{"compound": "wurtzite AlP", "space_group": "P63mc", "system": "at 1 GPa", "method": "GW (G0W0@PBE)", "theoretical band gap [eV]": 2.77, "measured": "AlP (F-43m) at ambient pressure: band gap = 2.5 eV (4 K, excitonic edge of the indirect gap)"}
{"compound": "NbTa₂C₃", "space_group": "P-3m1, No. 164", "method": "PBEsol+SOC", "theoretical band gap [eV]": 0.00}
{"compound": "Cu2NF", "space_group": "P-4m2", "system": "at 10 GPa", "method": "PBEsol", "theoretical band gap [eV]": 0.00}
{"compound": "H₂S", "space_group": "P4₂nm, No. 102", "method": "GW (G0W0@PBE)", "theoretical band gap [eV]": 6.90}
{"compound": "LiAlO₂", "space_group": "P6₃/mmc, No. 194", "method": "LDA", "theoretical band gap [eV]": 4.07}
{"compound": "ordered CdS₀.₇₅Se₀.₂₅", "space_group": "P3m1, No. 156", "method": "HSE06@PBE", "theoretical band gap [eV]": 1.68}
{"compound": "wurtzite MgO", "space_group": "P63mc", "system": "+3% biaxial strain in the (11-20) plane", "method": "PBE0@PBE", "theoretical band gap [eV]": 5.70, "measured": "unstrained MgO (Fm-3m): band gap = 8.0 eV (probably optical gap)"}
{"compound": "MgCd2SSe2", "space_group": "Imm2", "system": "-3.6% biaxial strain in the (001) plane", "method": "LDA", "theoretical band gap [eV]": 0.84}